Calculated properties

ordered ScSe0.5S0.5 (P4/mmm, tetragonal) was studied in PET-OMAD-S (machine-learned potential), where its polycrystalline transverse sound velocity equals 3.277 km/s and its elastic Debye temperature θD equals 412.2 K. ordered Zn0.5Cd0.5Te (P-4m2, tetragonal) was studied in PBEsol, where its polycrystalline transverse sound velocity equals 1.759 km/s and its elastic Debye temperature θD equals 186.9 K. Within PBEsol, Ba2NH (R-3m) (+1% biaxial strain in the (0001) plane) is found to have a polycrystalline transverse sound velocity of 2.029 km/s and an elastic Debye temperature θD of 234.1 K. ordered CaSe0.5S0.5 (P4/mmm, tetragonal) was studied in PET-OMAD-S (machine-learned potential), where its polycrystalline transverse sound velocity equals 3.293 km/s and its elastic Debye temperature θD equals 377.3 K. Within PBEsol, ordered K2Se0.75S0.25 (Pm-3m, cubic) is found to have a polycrystalline transverse sound velocity of 2.004 km/s and an elastic Debye temperature θD of 202.7 K. ordered Zn0.25Cd0.75Se (P-43m, cubic) was studied in PBEsol, where its polycrystalline transverse sound velocity equals 1.797 km/s and its elastic Debye temperature θD equals 201.5 K. SrCaZnN2 (Cmcm, orthorhombic) was studied in PBEsol, where its polycrystalline transverse sound velocity equals 3.085 km/s and its elastic Debye temperature θD equals 396.1 K. AuAlGa (F-43m) was studied in PET-OMAD-S (machine-learned potential), where its polycrystalline transverse sound velocity equals 1.488 km/s and its elastic Debye temperature θD equals 190.5 K. ordered Mg0.5Zn0.5S0.5Se0.5 (P3m1, trigonal) ((0001)-plane biaxial strain: -1.5%) was studied in PBEsol, where its polycrystalline transverse sound velocity equals 2.358 km/s and its elastic Debye temperature θD equals 281.9 K. MgZnS2 (P-4m2) was studied in PBEsol, where its polycrystalline transverse sound velocity equals 2.813 km/s and its elastic Debye temperature θD equals 341.8 K. Within PET-OMAD-S (machine-learned potential), K4HF3 (Pm-3m, cubic) is found to have a polycrystalline transverse sound velocity of 2.609 km/s and an elastic Debye temperature θD of 321.9 K. Within PBEsol, ordered InSb0.5As0.5 (P-4m2, tetragonal) is found to have a polycrystalline transverse sound velocity of 1.977 km/s and an elastic Debye temperature θD of 208.4 K. Within PBEsol, ordered Mo0.5W0.5Si2 (Cmmm, orthorhombic) is found to have a polycrystalline transverse sound velocity of 4.899 km/s and an elastic Debye temperature θD of 676.9 K. Within PET-OMAD-S (machine-learned potential), La3ZnAg2 (P-3m1, trigonal) is found to have a polycrystalline transverse sound velocity of 0.982 km/s and an elastic Debye temperature θD of 112.0 K. ordered Rb0.25Na0.75Br (Pm-3m, cubic) was studied in PET-OMAD-S (machine-learned potential), where its polycrystalline transverse sound velocity equals 1.753 km/s and its elastic Debye temperature θD equals 185.4 K. Within PET-OMAD-S (machine-learned potential), ordered KLiTe0.5S0.5 (Imma, orthorhombic) is found to have a polycrystalline transverse sound velocity of 2.247 km/s and an elastic Debye temperature θD of 252.2 K. Within LDA, L10 PdAu (P4/mmm) is found to have a polycrystalline transverse sound velocity of 1.820 km/s and an elastic Debye temperature θD of 246.2 K. Ba2Mg4Bi3As (Cm) was studied in PET-OMAD-S (machine-learned potential), where its polycrystalline transverse sound velocity equals 1.958 km/s and its elastic Debye temperature θD equals 204.6 K. Mg4PbGe (P4/mmm, tetragonal) was studied in PBEsol, where its polycrystalline transverse sound velocity equals 2.693 km/s and its elastic Debye temperature θD equals 307.9 K. ordered HfNiSn0.5Ge0.5 (P-4m2, tetragonal) was studied in PET-OMAD-S (machine-learned potential), where its polycrystalline transverse sound velocity equals 2.623 km/s and its elastic Debye temperature θD equals 336.1 K. Within PBEsol, ordered Mg0.75Zn0.25O (Cm, monoclinic) is found to have a polycrystalline transverse sound velocity of 3.504 km/s and an elastic Debye temperature θD of 514.1 K. When unstrained ZnS (F-43m) is measured, the transverse speed of sound is 2.776 km/s (295 K, Voigt-Reuss-Hill average of measured elastic constants). When unstrained ZnS (zincblende, F-43m) is measured, the Debye temperature is 315 K. Within PBEsol, wurtzite ZnS (P63mc, hexagonal) ((0001)-plane biaxial strain: +2.25%) is found to have a polycrystalline transverse sound velocity of 2.857 km/s and an elastic Debye temperature θD of 351.1 K. ordered HgTe0.25Se0.75 (P-43m, cubic) was studied in PBEsol, where its polycrystalline transverse sound velocity equals 1.310 km/s and its elastic Debye temperature θD equals 140.9 K. ordered CdSe0.75S0.25 (Cm, monoclinic) was studied in PBEsol, where its polycrystalline transverse sound velocity equals 1.669 km/s and its elastic Debye temperature θD equals 185.9 K. ordered CdTe0.25S0.75 (Cm, monoclinic) was studied in PET-OMAD-S (machine-learned potential), where its polycrystalline transverse sound velocity equals 1.727 km/s and its elastic Debye temperature θD equals 193.4 K. Within PBEsol, GaB2N2P (P3m1, trigonal) is found to have a polycrystalline transverse sound velocity of 5.000 km/s and an elastic Debye temperature θD of 777.6 K. CdHg3S4 (P-43m) was studied in PBEsol, where its polycrystalline transverse sound velocity equals 1.525 km/s and its elastic Debye temperature θD equals 174.5 K. Sr3Ga3SiGe2H3 (R3, rhombohedral) was studied in PET-OMAD-S (machine-learned potential), where its polycrystalline transverse sound velocity equals 2.663 km/s and its elastic Debye temperature θD equals 332.4 K. Within PBEsol, ScAlN2 (P-4m2) (+2% biaxial strain in the (001) plane) is found to have a polycrystalline transverse sound velocity of 4.182 km/s and an elastic Debye temperature θD of 603.4 K. Within PBEsol, Sc4SeN3 (Pm-3m, cubic) is found to have a polycrystalline transverse sound velocity of 5.022 km/s and an elastic Debye temperature θD of 696.7 K. Within PBEsol, Cu2SiO3 (Cmc21, orthorhombic) is found to have a polycrystalline transverse sound velocity of 1.971 km/s and an elastic Debye temperature θD of 290.8 K. Within LDA, Hf3NbC4 (Pm-3m, cubic) is found to have a polycrystalline transverse sound velocity of 4.196 km/s and an elastic Debye temperature θD of 608.3 K.